Simulation summary

crystal & symmetry & case & theory & remark & result & lab value \\
\hline
BaSrRu$_{2}$O$_{6}$ & P4/mmm, no. 123 & - & optB86b-vdW & - & near-Fermi-level density of states (DOS, window half-width ≈ 0.2 eV) 0.532 states/eV per atom; electron spin polarization in an energy window around E$_{F}$ 2.85 %; largest local magnetic moment (spin contribution) 1.206 μB & - \\
Cu$_{2}$GaScO$_{4}$ & P-3m1, no. 164 & - & MACE-MPA-0 (machine-learned potential) & - & G$_{H}$ 45.52 GPa; polycrystalline Young's modulus (Hill) 122.3 GPa; c$_{11}$ 184.9 GPa; c$_{12}$ 76.51 GPa; c$_{13}$ 89.39 GPa; c$_{33}$ 347.1 GPa & - \\
rh-In$_{2}$O$_{3}$ & - & - & PW91 & doubtful & harmonic mean of the directional hole effective masses 1.679 mₑ & - \\
Ag$_{2}$TaNbO$_{6}$ & R3, no. 146 & +4.5% biaxial strain parallel to (0001) & PBEsol & doubtful & harmonic mean of the directional hole effective masses 2.397 mₑ & - \\
Heusler LiNi$_{2}$Sn & - & -2% biaxial strain parallel to (110) & PET-OMAD-S (machine-learned potential) & - & atomic volume 12.6 Å3/atom & unstrained LiNi2Sn (Fm-3m): volume = 13.25 Å³/atom (diffraction) \\
SbVSe$_{4}$ & P3m1, no. 156 & - & revPBE & - & net magnetic moment μ 0.18 Bohr magnetons per atom & - \\
Ga$_{2}$AlBSb$_{4}$ & Pm, no. 6 & - & PBEsol+D3(BJ) & - & calculated electronic band gap 0.00 eV & - \\
NiCl2 & P-3m1 & at 3 GPa & LDA & doubtful: it includes the strain energy of another functional's geometry & relative enthalpy ΔH vs. the R-3m polymorph -1.54 meV per atom & - \\
LiCrO$_{2}$ & C2/m, no. 12 & - & PBE+U & - & atomic volume 9.1 Å3/atom & LiCrO2 (R-3m): volume = 8.76 Å³/atom (diffraction) \\
Bi & Im-3m, no. 229 & pressure: 0.5 GPa & SCAN & - & atomic volume 30.0 Å3/atom & Bi (R-3m) at ambient pressure: volume = 34.99 Å³/atom (4 K, diffraction) \\
MoGa & Cmcm, no. 63 & - & LDA (VWN) & - & near-Fermi-level density of states (DOS, window half-width ≈ 0.2 eV) 0.809 states/eV per atom; Fermi velocity averaged over the Fermi surface 3.683 10⁵ m/s & - \\
Li5NCl2 & R-3m & -1.5% uniaxial strain along [1-100] & PET-MAD-S 1.6 (machine-learned potential) & - & atomic volume 13.5 Å3/atom & - \\
BaSrAu$_{10}$ & P6/mmm, no. 191 & -1.6% uniaxial strain parallel to [0001] & PBEsol+D3(BJ) & doubtful: it includes the strain energy of another functional's geometry & strain energy E$_{s}$ 1.417 meV per atom & - \\
Ta$_{2}$NbPN$_{2}$ & Pm, no. 6 & - & vdW-DF-cx & - & near-Fermi-level density of states (DOS, window half-width ≈ 0.2 eV) 0.240 states/eV per atom & - \\
Mg$_{3}$CuCl$_{8}$ & - & 2D sheet, in-plane strain: -0.8%, biaxial & PBE & - & work function φ 6.82 eV & - \\
LuNiFeO$_{4}$ & R3m, no. 160 & +2.4% biaxial strain parallel to (0001) & PBE & - & atomic volume 12.1 Å3/atom & - \\
sarcopside-type Ni$_{3}$P$_{2}$O$_{8}$ & - & pressure: 9 GPa & r2SCAN & - & largest local magnetic moment (spin contribution) 1.649 μB & - \\
CoAgAl$_{2}$ & P4/mmm, no. 123 & - & PBEsol & - & bulk modulus 137 GPa & - \\
In$_{3}$NAs$_{2}$ & Imm2, no. 44 & +2% biaxial strain parallel to (001) & PET-OMAD-S+D3(BJ) (machine-learned potential) & - & strain energy E$_{s}$ 4.435 meV per atom; direction-averaged in-plane stress σ$_{ip}$ (positive for tension) 1.528 GPa & - \\
cubic perovskite BaTiO$_{3}$ & - & -1.5% biaxial strain parallel to (001) & PBEsol & - & effective mass of electrons 0.56 mₑ & unstrained BaTiO3 (P4mm): electron mass = 6.5 m_e \\
CdZnS$_{2}$ & P3m1, no. 156 & - & PBEsol & - & effective mass of electrons 0.13 mₑ & - \\
SnPbSi$_{4}$Ge$_{6}$ & Pm, no. 6 & -4.5% biaxial strain parallel to (010) & LAK & - & near-Fermi-level density of states (DOS, window half-width ≈ 0.4 eV) 0.034 states/eV per atom & - \\
Ba2HfZrO6 & P4/mmm & at 3 GPa & LDA & - & calculated minimum direct band gap 3.424 eV & - \\
Pt$_{3}$NiAl$_{4}$ & R3, no. 146 & - & PET-OMat-S (machine-learned potential) & - & atomic volume 14.3 Å3/atom & - \\